Computed values

Within DFT-PBE, Na2CO3 (space group C2/m) (+1% biaxial strain in the (010) plane) is found to have a mean electron effective mass of 0.61 electron masses.

Within PET-OMat-S (machine-learned potential), orthorhombic InNbO4 (indium orthoniobate) (space group Cmmm, orthorhombic) (ε_biax = +3.6% in the (010) plane) is found to have a volume of 14 Å³ per atom. As measured, unstrained InNbO4 (P2/c) has a volume of 11.96 Å³/atom (diffraction).

Within DFT-PBEsol, monoclinic SnSiO4 (space group P2, monoclinic) is found to have a formation energy of -2.1 eV per atom.

Within EAM (force field), orthorhombic AgAu2 (space group Immm, orthorhombic) (ε_biax = -1.5% in the (001) plane) is found to have a lowest optical phonon at the zone centre (negative if imaginary) of 73.88 cm⁻¹.

A sheet of As2Te3 (+1.2% biaxial strain in its plane) was studied in DFT-PBE, where its calculated smallest direct gap equals 0.675 eV.

Within DFT-PBE, monoclinic WTi3Si4 (space group Pm, monoclinic) is found to have a shortest distance from Ti to its first shell of neighbours of 2.536 Å and a longest distance from Ti to its first shell of neighbours of 2.749 Å.

Within DFT-PBE, orthorhombic Cu3BiP2Cl2 (space group Fmm2, orthorhombic) is found to have a density of 5.280 g/cm³, a mean distance to the nearest neighbour of 2.340 Å, a lattice constant a of 6.340 Å, a lattice constant b of 8.575 Å, a lattice constant c of 12.32 Å and a mean distance from the Bi site to its 2 nearest neighbours of 2.814 Å.

Ag2S (space group Cmcm) (-0.5% biaxial strain in the (001) plane) was studied in DFT-HSE06, where its calculated band gap equals 2.2 eV. Measurements on unstrained Ag2S (monoclinic, P21/c) find a band gap of 1.0 eV.

monoclinic SiO2 (silicon(IV) oxide) (space group C2, monoclinic) was studied in SevenNet-0 (machine-learned potential), where its formation energy equals -2.8 eV per atom. Measurements on SiO2 (α) find a formation enthalpy of -910.7 kJ/mol, or -3.146 eV/atom (single crystal, 298.15 K, calorimetry).

tetragonal PbCd4S4Se (space group I-4m2, tetragonal) (ε_biax = +1.5% in the (100) plane) was studied in SevenNet-l3i5+D3(BJ) (machine-learned potential), where its energy relative to the unstrained cell equals 2.391 meV/atom and its mean in-plane stress, positive in tension equals 0.932 GPa.

Within DFT-r2SCAN, VTa2NbC4 (space group Pmm2) (-2.25% uniaxial strain along [100], other dimensions held) is found to have a mean distance to the nearest neighbour of 2.160 Å, a shortest distance from C to its first shell of neighbours of 2.138 Å and a longest distance from C to its first shell of neighbours of 2.223 Å.

fluorite-type CoSi2 (space group Fm-3m) (-0.75% biaxial strain in the (111) plane) was studied in DFT-PBEsol, where its volume equals 12 Å³ per atom. When unstrained CoSi2 (Fm-3m) is measured, the volume is 12.87 Å³/atom (diffraction).

Within PET-OMAD-S+D3(BJ) (machine-learned potential), trigonal Mo2S3Te (space group P3m1, trigonal) is found to have a volume of 18 Å³ per atom.

Within SevenNet-0 (machine-learned potential), KBa4Bi3O (space group I4/mcm) is found to have a bulk modulus of 23 GPa.

Within PET-OMat-S+D3(BJ) (machine-learned potential), monoclinic LaSc5GaN7 (space group Cm, monoclinic) is found to have a shear modulus (Hill average) of 94.62 GPa, a Young's modulus (Hill average) of 239.9 GPa, a Poisson's ratio (Hill average) of 0.268, a longitudinal speed of sound in a polycrystal of 7.566 km/s, a transverse speed of sound in a polycrystal of 4.262 km/s and an elastic Debye temperature of 614.9 K.

Within PBE+U, tetragonal Rb2CoAs2O7 (space group P-421m, tetragonal) is found to have a formation energy of -1.9 eV per atom.